1. Mo2Se3Te (Cm), sheet, 2 layers: HSE06@PBE (remark: doubtful) electron affinity 3.27 eV
2. NaLi2Ga3S3Se3 (P31m): RPBE (remark: doubtful: it includes the strain energy of another functional's geometry) energy of formation -0.76 eV/atom
3. TaSiC2 (P3m1), titanium atom occupying a tantalum lattice site (site 1 of 2), biaxially strained by +1.5% in the ordered crystal's own (0001) plane, 1 out of 8: PBEsol (remark: doubtful: it includes the strain energy of another functional's geometry) substitution energy -0.66 eV
4. ordered Mg0.5Cd0.5Te (R3m), (11-20) surface, d_slab = 9.3 Å: HSE06 ionization energy 6.11 eV
5. alpha-cristobalite SiO2, (001) surface, d_slab = 5.3 Å: LDA electron affinity 4.92 eV; vs experiment: SiO2 (amorphous): electron affinity = 0.9 eV (300 K, approximate)
6. intermetallic Ru2Al3 (I4/mmm), cadmium atom occupying an aluminum lattice site (next to 9 Al and 5 Ru), sublattice concentration 1/27: PBEsol substitution energy 2.33 eV
7. intermetallic TiWAl (Fmm2): PBEsol energy of formation -0.16 eV/atom
8. tantalum tungsten molybdenum selenide TaW2MoSe8 (Pmm2), neutral interstitial tantalum, 24-atom supercell: PBE (remark: doubtful) density of states within about 0.4 eV of the Fermi level 0.419 states/eV per atom
9. tantalum oxide Ta2O5 (Pmmn), (010) surface, d_slab = 13.1 Å: r²SCAN (remark: doubtful: it includes the strain energy of another functional's geometry) surface energy 0.85 J/m2
10. Mg3Zn2O5 (C2/m): PBE+D3(BJ) (remark: doubtful: it includes the strain energy of another functional's geometry) energy of formation -2.18 eV/atom
11. anatase-type ZrO2: rigid-ion Morse (force field) volume 14.2 Å³/atom; vs experiment: ZrO2 (P21/c): volume = 11.70 Å³/atom (diffraction)
12. indium gallium nitride In2GaN3 (P3m1), (11-20) surface, d_slab = 5.1 Å: PBEsol surface energy 1.50 J/m2
13. Cs2PbGeI6 (P4/m): PBE bulk modulus 16 GPa
14. hafnium titanium nitride HfTi2N3 (P-3m1), oxygen atom occupying a nitrogen lattice site (site 1 of 4), 16.7% O doping: MS2 density of states within about 0.4 eV of the Fermi level 0.398 states/eV per atom
15. ordered Cd0.5Hg0.5Te (P3m1), (11-20) surface, d_slab = 6.9 Å: PBE+D3(BJ) calculated band gap 1.79 eV
16. titanium vanadium carbide TiVC2 (P4/mmm): PET-OMAD-S (machine-learned potential) (remark: without LO-TO splitting) top optical phonon 679 cm-1
17. Sr3Zn4Sb4 (Immm): PBEsol energy of formation -0.49 eV/atom
18. Ge2SbInS5 (P3m1), isolated sheet, 1 ML: rVV10 (remark: doubtful) ionization energy 5.75 eV
19. HfGeO4 (Cmmm), (100) surface, 13.0 Å film: PBE (remark: doubtful: it includes the strain energy of another functional's geometry) surface energy 0.78 J/m2
20. Ni2GeSi (Pmn21), (010) surface, 5.3 Å film: PBE mean distance to the nearest neighbour 2.355 Å, distance between the film's outermost nuclei 4.594 Å, shortest distance between two atoms 2.294 Å
21. TaSe2, Y substituting for Ta in a sheet, 14.3% Y: PBE height between the outermost atoms 3.473 Å, mean distance from the doped site to its 6 nearest neighbours 2.830 Å, change in area per atom 4.024 %
22. BN, neutral B vacancy in a sheet, 32-atom cell: MS2 ionization energy 5.91 eV
23. indium gallium carbide InGa3C3 (P-6m2), (11-20) surface, d_slab = 5.2 Å: PET-OMat-S (machine-learned potential) surface energy 1.33 J/m2
24. cubic BaZrO3 (Pm-3m), Hf substituting for Zr, 1 in 8: HSE06@PBE calculated widest gap near the Fermi level 5.012 eV, calculated gap between filled and empty levels 5.012 eV; vs experiment: undoped BaZrO3 (Pm-3m): band gap = 5.02 eV (powder, diffuse reflectance)